* zinc(II) oxide: HSEsol (remark: without LO-TO splitting) ω$_{max}$(Γ) 566 cm-1 [expt.: highest zone-centre phonon = 552 cm⁻¹ (the silent B1 mode, at 10 K, by inelastic neutron scattering, on a single crystal)]
* PrAs in Fm-3m: vdW-DF-cx cell volume per atom 27 Å^3/atom [expt.: volume = 26.96 Å³/atom (diffraction)]
* Fe2SiO4 in Pnma: DFT (r2SCAN) (remark: in its own antiferromagnetic order) magnetization M 0.0 Bohr magnetons per atom
* Rb$_{2}$In$_{2}$(Te$_{4}$O$_{10}$)(TeO$_{3}$)$_{2}$ in P$\bar{1}$: r2SCAN+D4 calculated E$_{g}$ (direct) 3.57 eV
* β-strontium cyanamide in R$\bar{3}$m: rev-vdW-DF2 cell volume per atom 17 Å^3/atom [expt.: volume = 17.12 Å³/atom (293 K, diffraction)]
* cubic BaZrO3 in Pm-3m: hybrid DFT (HSE06) a 4.192 Å [expt.: a = 4.191 Å (diffraction)]
* baghdadite (Ca$_{3}$ZrSi$_{2}$O$_{9}$): hybrid DFT (HSE06) calculated band gap 6.4 eV
* α-lithium nitride: r2SCAN+rVV10 cell volume per atom 11 Å^3/atom [expt.: volume = 11.36 Å³/atom (diffraction)]
* Bi$_{2}$I$_{4}$O$_{13}$ in P2$_{1}$2$_{1}$2$_{1}$: LAK cell volume per atom 16 Å^3/atom [expt.: volume = 15.62 Å³/atom (163 K, diffraction)]
* CsSbS$_{2}$ in P2$_{1}$/c: r2SCAN+rVV10 a 7.539 Å, lattice parameter b 9.802 Å, cell parameter along the c axis 7.121 Å, crystallographic angle β 102.32 ° [expt.: a = 7.715, c = 7.059 Å (structure determination, on the paper's own axes)]
* Co$_{3}$Al$_{2}$Si$_{3}$O$_{12}$ in Ia$\bar{3}$d: rVV10 elastic modulus C$_{33}$ 288 GPa, elastic modulus C$_{44}$ 81.6 GPa, elastic modulus C$_{66}$ 81.6 GPa
* spodumene (LiAlSi$_{2}$O$_{6}$): PBE0 calculated E$_{g}$ (direct) 8.40 eV
* zirconium tungstate in P2$_{1}$3: DFT-PBE cell volume per atom 18 Å^3/atom [expt.: volume = 17.44 Å³/atom (diffraction)]
* stannite-type copper cadmium tin selenide: vdW-DF2 formation energy -0.4 eV/atom
* zinc-blende BP in F-43m: hybrid DFT (HSE06) calculated band gap 1.9 eV [expt.: band gap = 2.1 eV (indirect)]
* orthorhombic CuFe$_{2}$S$_{3}$: AM05 (remark: it relaxed far from the starting structure) cell volume per atom 15 Å^3/atom [expt.: volume = 18.65 Å³/atom (diffraction)]